Ni4B2S6O25 (P-3, No. 147) by r²SCAN+U -> volume per atom 11.0 Å³ per atom
intermetallic Ta2NbRh (P42/mmc, No. 131) by r2SCAN -> volume per atom 17.0 Å³ per atom
Cs2AcCo2O6 (cesium actinium cobalt oxide) (R-3m, No. 166) by r²SCAN+U -> volume per atom 20.8 Å³ per atom
Hf4NiCuSb2 (hafnium nickel copper antimonide) (Pm, No. 6) by r2SCAN -> volume per atom 19.4 Å³ per atom
Na2Tl3GaI6 (sodium thallium gallium iodide) (C2/m, No. 12) by r²SCAN+rVV10 -> volume per atom 37.6 Å³ per atom
Ca3Cd2P4 (calcium cadmium phosphide) (C2/m, No. 12) by r2SCAN -> volume per atom 22.3 Å³ per atom
Cs2TlCaCl5 (cesium thallium calcium chloride) (P4/mmm, No. 123) by r²SCAN+rVV10 -> volume per atom 35.4 Å³ per atom
CsCuMgS2 (cesium copper magnesium sulfide) (Cmme, No. 67) by r²SCAN+rVV10 -> volume per atom 25.3 Å³ per atom
Ta6GaSb (tantalum gallium antimonide) (Pm-3, No. 200) by r2SCAN -> volume per atom 17.8 Å³ per atom
TiNbNi2Si4 (P4mm) by r2SCAN -> volume per atom 13.5 Å³ per atom
TlAgMoCl6 (thallium silver molybdenum chloride) (P21, No. 4) by r²SCAN+U+rVV10 -> volume per atom 25.6 Å³ per atom
ZnS (zinc sulfide) (P3m1, No. 156) by r2SCAN -> volume per atom 19.6 Å³ per atom [lab value: volume = 19.78 Å³/atom (diffraction)]
K4GaBr7 (potassium gallium bromide) (C2, No. 5) by r²SCAN+rVV10 -> volume per atom 35.0 Å³ per atom
MnSn2SbO8 (Cmmm) by r²SCAN+U -> volume per atom 11.5 Å³ per atom
intermetallic AuZn (P2/m, No. 10) by r2SCAN -> volume per atom 15.6 Å³ per atom [lab value: AuZn (Pm-3m): volume = 15.58 Å³/atom (diffraction)]
Mg2Cu3P (P63/mmc) by r2SCAN -> volume per atom 13.8 Å³ per atom
Ir4SiP (P4/mmm, No. 123) by r2SCAN -> volume per atom 14.5 Å³ per atom
Sr2NiPd4Sb3 (P-4m2) by r2SCAN -> volume per atom 22.0 Å³ per atom
LiGaI4 (lithium gallium iodide) (P21/c, No. 14) by r²SCAN+rVV10 -> volume per atom 35.9 Å³ per atom
RbSr2USe5 (rubidium strontium uranium selenide) (Immm, No. 71) by r²SCAN+rVV10 -> volume per atom 33.4 Å³ per atom
Ni2RhTe2 (nickel rhodium telluride) (P21/m, No. 11) by r2SCAN -> volume per atom 18.4 Å³ per atom
Na9U3Si4O20F2 (P2/m) by r²SCAN+U -> volume per atom 13.4 Å³ per atom
intermetallic Ce5Tl3 (I4/mcm, No. 140) by r2SCAN -> volume per atom 31.3 Å³ per atom
Ag2SF (Imma, No. 74) by r2SCAN -> volume per atom 16.3 Å³ per atom
Eu8In3 (P-1) by r2SCAN -> volume per atom 35.1 Å³ per atom
Hf4C2TeS (P-6m2, No. 187) by r2SCAN -> volume per atom 16.2 Å³ per atom
Ag4AlF7 (silver aluminum fluoride) (C2/m, No. 12) by r2SCAN -> volume per atom 13.9 Å³ per atom
FrFeS2O8 (P-3, No. 147) by r²SCAN+U -> volume per atom 15.8 Å³ per atom
intermetallic LaRhAu2 (I4/mmm, No. 139) by r2SCAN -> volume per atom 19.8 Å³ per atom
intermetallic Zr5Cr (C2/m, No. 12) by r2SCAN -> volume per atom 22.1 Å³ per atom
KCdVBr6 (potassium cadmium vanadium bromide) (C2/c, No. 15) by r²SCAN+U+rVV10 -> volume per atom 31.6 Å³ per atom
Cs4PbO3 (cesium lead oxide) (P21, No. 4) by r²SCAN+rVV10 -> volume per atom 28.5 Å³ per atom [lab value: volume = 29.84 Å³/atom (diffraction)]